First-principles data

We ran r²SCAN+rVV10 on cubic Laves phase TaCr$_2$ and found that its bulk modulus B is 265 GPa.
When ordered Mg$_{0.5}$Hg$_{0.5}$S [P-4m2, #115] is calculated with r2SCAN, the calculated energy gap is 1.52 eV.
When Sc$_2$NS [P6$_3$/mmc, #194] is calculated with r2SCAN, the r.m.s. velocity on the Fermi surface is 4.40 10⁵ m/s, the ω$_p$,a is 4.56 eV, the plasma energy along the b direction is 4.56 eV and the plasma frequency ω$_p$ along c is 1.55 eV.
We ran r2SCAN on the (10-11) surface of Y2Cu3Zn8Al6 [R-3m] and found that its workfunction is 4.19 eV.
We ran r2SCAN on the (11-23) surface of TiTaReOs [R-3m, #166] and found that its workfunction is 4.15 eV.
When Na$_4$Li$_8$Sn$_3$Sb [Pm-3m, #221] is calculated with r2SCAN, the E$_f$ is -0.42 eV atom⁻¹.
We ran Boltzmann equation in the hybrid HSE06 on Ba$_3$Al$_2$ThO$_8$ [P2$_1$, #4] and found that its mode-averaged relative phonon linewidth ⟨Γ/ω⟩ (HSE06 + BTE, 600 K) is 10.82 %.
We ran perturbation theory (r²SCAN) on BiRh$_3$S$_6$ [P-31c, #163] (temperature: 900, bands: hse06, carriers: holes, doping: 19) and found that its optical dielectric constant (AMSET input) is 16.7.
We ran r²SCAN+rVV10 on Pb4Te3S [R-3m] and found that its E$_f$ is -0.52 eV atom⁻¹.
We ran r2SCAN on SiO2 [C2] and found that its E$_f$ is -3.01 eV atom⁻¹. In experiments on SiO2 (phase not stated), the formation enthalpy is -910.7 kJ/mol (298 K).
When SrPb4Se5 [I4/mmm] is calculated with r²SCAN+rVV10, the magnetic moment is 0.00 Bohr magnetons per atom.
When Al$_7$Si$_2$P$_7$ [R3m, #160] is calculated with r2SCAN, the E$_f$ is -0.57 eV atom⁻¹.
When V$_2$MoRe [Fm-3m, #225] is calculated with r2SCAN, the bulk modulus B is 273 GPa.
We ran Meep, on r²SCAN on Ta$_3$WNi$_4$B$_4$ [Pm, #6] (gap: HSE06, wavelength: 193, period: 100, width: 30, height: 150) and found that its wire grid polarizer contrast ratio at 193 nm is 25.4 dB and its wire-grid polarizer transmittance at 193 nm is 30 %.
When La$_2$O$_3$ (lanthanum oxide) [Cmc2$_1$, #36] is calculated with HSE06, the E$_f$ is -3.46 eV atom⁻¹. When La2O3 (P-3m1) is measured, the formation enthalpy is -1794.1 kJ/mol (298 K).
When CoBeB$_3$ [Pmn2$_1$, #31] is calculated with PBEsol, the modulus of elasticity in shear is 149 GPa and the Young's modulus E is 368 GPa.
We ran r2SCAN on ordered Hg$_{0.5}$Cd$_{0.5}$Te$_{0.5}$Se$_{0.5}$ [R3m, #160] and found that its calculated energy gap is 0.00 eV.
When InAs$_2$Se$_2$ [R-3m, #166] (spin-orbit: if heavy) is calculated with r²SCAN with the coupling to phonons, the γ (r2SCAN, with SOC correction if any) is 8.20 mJ/(mol K²).
When Ca$_3$Al$_2$Ge$_2$ [Immm, #71] is calculated with r2SCAN, the r2SCAN square-wire resistivity ρ (w = 8 nm, T = 300 K) is 51.4 μΩ cm.
When LiBi$_3$ [P4/mmm, #123] is calculated with r²SCAN+rVV10, the bulk modulus B is 47 GPa.
When L-antimony(III) oxyfluoride is calculated with r²SCAN+D4, the V/N is 16.4 Å^3/atom. As measured, it has a volume of 16.62 Å³/atom (diffraction).
We ran r2SCAN on MgAl [Pm-3m, #221] and found that its crystal density is 2.26 g/cm^3, its atomisation energy per atom is 2.58 eV atom⁻¹ and its DOS at E$_F$ is 0.338 per eV per atom.
When Na$_3$IrB [P4/nmm, #129] is calculated with r2SCAN, the modulus of elasticity in shear is 18 GPa and the Young's modulus E is 43 GPa.
When PdP [P6$_3$/mmc, #194] is calculated with r2SCAN, the r.m.s. velocity on the Fermi surface is 7.63 10⁵ m/s, the ω$_p$,a is 5.62 eV, the plasma energy along the b direction is 5.62 eV and the plasma frequency ω$_p$ along c is 7.59 eV.
When 3R-CuRhO$_2$ is calculated with Meep, on r²SCAN+U with the gap of HSE06, the wire grid polarizer contrast ratio at 248 nm is 33.5 dB and the wire-grid polarizer transmittance at 248 nm is 44 %.
When BaTe$_2$O$_6$ [Cmcm, #63] (gap: G0W0) is calculated with G0W0@r²SCAN, the minimum vertical gap from one-shot GW before the excitonic correction is 4.51 eV.
When Tl$_2$V$_3$O$_7$ [P31c, #159] is calculated with r²SCAN+U, the bulk modulus B is 55 GPa.
When GeSi7As6 [C2/m] is calculated with r²SCAN0, the calculated direct band gap is 2.09 eV, the crystal density is 3.54 g/cm^3 and the energy above the convex hull of competing phases is 29 meV atom⁻¹.
We ran r2SCAN on CaAg$_4$Al$_8$Si [P4mm, #99] and found that its electrical resistivity of a square nanowire 8 nm wide at 300 K (r2SCAN, with any SOC correction) is 26.4 μΩ cm, its τ$_{Drude}$ (300 K, r2SCAN, SOC-corrected where applicable) is 12.5 fs, its r2SCAN Ziman electron-phonon resistivity at 77 K, SOC-corrected where applicable is 2.22 μΩ cm, its Drude plasma frequency from r2SCAN, SOC-corrected where applicable is 4.85 eV, its phonon-limited TCR at 300 K (r2SCAN, including any SOC correction) is 0.380 % per K and its ratio of the resistivity along the least conductive direction to that along the most conductive is 3.95.
When Al$_3$Si$_{10}$P$_3$ [Pmm2, #25] is calculated with r²SCAN+rVV10, the bulk modulus B is 95 GPa.
We ran r²SCAN+rVV10 on ordered Ge$_{0.75}$Si$_{0.25}$S$_2$ [C2, #5] and found that its calculated energy gap is 1.90 eV.
When α-dysprosium(III) sulfide is calculated with r2SCAN, the E$_f$ is -2.40 eV atom⁻¹.